Computed values

| formula | space group | case | method | remark | result | experiment |
|---|---|---|---|---|---|---|
| aluminum-doped 4H-SiC with a doping concentration of 10^20.2 cm⁻³, annealed at 1200 °C after growth at 2000 °C, an anion share of 1 and a hydrogen pressure of 10^−1 bar | - | - | VASP (PBEsol with hybrid band edges) | hydrogen from H2 or its compound with the anion, whichever gives it the lower chemical potential | log10 of the holes per cm³ 17.78; acceptor level 0.354 eV; log10 of the compensating charge per cm³ 18.01; supersaturation 0.0679 eV | - |
| NaMgVO<sub>4</sub> | Pnma, #62 | - | r2SCAN meta-GGA | - | volume 11.8 Å³ per atom | - |
| IrPtSi3 | Pnma | (101) surface | r2SCAN meta-GGA | - | work function 4.73 eV | - |
| ScF<sub>3</sub> | Pm-3m, #221 | - | r2SCAN meta-GGA | - | density 2.59 g/cm³; energy above competing phases -4220 meV/atom; cohesive energy 5.92 eV/atom | density = 2.5 g/cm³, cohesive energy = 5.86 eV per atom (heats of formation) |
| HF in the presence of formic acid at 3000 Pa and 225 °C | - | - | B3LYP-D3(BJ) | the pressure is the additive's, beside 1,000 Pa of HF | helper's saddle energy on nitride -0.34 eV; helper's saddle energy on oxide 0.23 eV | - |
| spinel MgSc<sub>2</sub>S<sub>4</sub> | - | - | r²SCAN+rVV10 | - | volume 21.4 Å³ per atom | volume = 21.43 Å³/atom (diffraction) |
| BaLa<sub>5</sub>Sb<sub>3</sub> | I4/mmm, #139 | (001) face | DFT (PBE) | - | work function 1.81 eV | - |
| BaAu<sub>2</sub> | P6/mmm, #191 | (10-11) face | DFT (PBE) | - | work function 2.98 eV | - |
| SmLu2Pd2 | R3 | - | r2SCAN meta-GGA | 4f moments left out | net moment 0.00 μB per atom | - |
| CaBiO2Cl | R-3m | (0001) surface | HSE06, with the vacuum from r²SCAN+rVV10 | - | ionisation energy by HSE06 9.46 eV; electron affinity by HSE06 at the most stable face 6.28 eV | - |
| YAu | Cmcm | no spin | r²SCAN+rVV10 | - | volume 23.4 Å³ per atom | YAu (Pm-3m): volume = 22.54 Å³/atom (diffraction) |
| La<sub>2</sub>Hf<sub>2</sub>O<sub>7</sub> pyrochlore | - | - | r2SCAN meta-GGA | - | hole self-trapping energy 0.59 eV; depth of the self-trapped hole's level 1.80 eV | - |
| UAsS | P4/nmm | - | r2SCAN meta-GGA | - | share of the equilibrium shape on {001} 34 % | - |
| CuNbTe<sub>2</sub> | P6<sub>3</sub>mc, #186 | - | r²SCAN+rVV10 | - | volume 22.9 Å³ per atom | - |
| 35 nm As-doped Si layer (1×10²¹ cm⁻³) on a substrate doped with In (1×10¹⁸ cm⁻³) after annealing at 1250 °C for 0.02 s | - | - | VASP (LDA) | - | drive-in 5.23 nm; sheet resistance 160 Ω/sq; slope at the junction 0.628 nm/decade; active dopant at the surface 22.7 10¹⁹ cm⁻³ | - |
| ThAl<sub>3</sub> | P6<sub>3</sub>/mmc, #194 | H at an interstitial site | r2SCAN meta-GGA | - | binding energy of one added H atom -0.19 eV; volume that one added H atom takes up 0.5 Å³; change of the cell's net moment with one H atom added 0.00 μB | - |